Calculated properties

cubic Na4Al3Si3O12Cl (P-43n) by DFT (r2SCAN) => atomic volume 15 Å³ per atom; vs measured: volume = 15.26 Å³/atom (316 K, diffraction)
Se5O4 (P2) by optB86b-vdW => atomic volume 22 Å³ per atom
monoclinic ordered TaSe1.5S1.5 (Pm) by vdW-DF3-opt2 => atomic volume 20 Å³ per atom
rhombohedral SrBeO2 (R-3c) by DFT (r2SCAN) => atomic volume 13 Å³ per atom
tetragonal Ba4AgPbP (P4/mmm) by DFT (PBEsol) => atomic volume 36 Å³ per atom
tetragonal Ba2MnZnSb2F2 (P-4m2) by DFT (r2SCAN) => atomic volume 24 Å³ per atom
Na2Al2O(BO3)2 (P-31c) by DFT (r2SCAN) => atomic volume 12 Å³ per atom; vs measured: volume = 11.78 Å³/atom (diffraction)
monoclinic UV2O8 (C2/m) by DFT (r2SCAN) => atomic volume 13 Å³ per atom; vs measured: UV2O8 (Pnma): volume = 15.90 Å³/atom (diffraction)
K3CuMo2O8 (C2/c) by DFT (r2SCAN) => atomic volume 17 Å³ per atom
MoO3·H2O (P21/c) by r2SCAN+rVV10 => atomic volume 10 Å³ per atom
tetragonal CsZn4SnSb2 (P4/mmm) by DFT (r2SCAN) => atomic volume 27 Å³ per atom
tetragonal KMn4As3 (P4/mmm) by r2SCAN+rVV10 => atomic volume 21 Å³ per atom
monoclinic Hg2WO4 (C2/c) by DFT (r2SCAN) => atomic volume 21 Å³ per atom
Zn2AsPSe6 (P31m) by rev-vdW-DF2 => atomic volume 24 Å³ per atom
orthorhombic CdSnF4 (Aem2) by DFT (r2SCAN) => atomic volume 15 Å³ per atom
BeGaBO4 (I-4) by hybrid DFT (HSE06) => atomic volume 9 Å³ per atom
hexagonal Zn4TeCl6 (P6_3mc) by r2SCAN+rVV10 => atomic volume 32 Å³ per atom
rhombohedral Nb4C3 (R-3m) by r2SCAN+rVV10 => atomic volume 12 Å³ per atom
orthorhombic ScMoB2 (Pnma) by DFT (r2SCAN) => atomic volume 12 Å³ per atom
trigonal BaCu2S2 (P-3m1) by r2SCAN+rVV10 => atomic volume 20 Å³ per atom; vs measured: BaCu2S2 (Pnma): volume = 19.51 Å³/atom (diffraction)
cubic Li6NCl3 (Fm-3m) by r2SCAN+D4 => atomic volume 16 Å³ per atom
BaSrNH (P63mc) by r2SCAN+rVV10 => atomic volume 21 Å³ per atom
FeOCl-type TiNBr by DFT (r2SCAN) => atomic volume 19 Å³ per atom; vs measured: volume = 18.26 Å³/atom (diffraction)
monoclinic PbHgBr4 (C2/m) by optB86b-vdW => atomic volume 32 Å³ per atom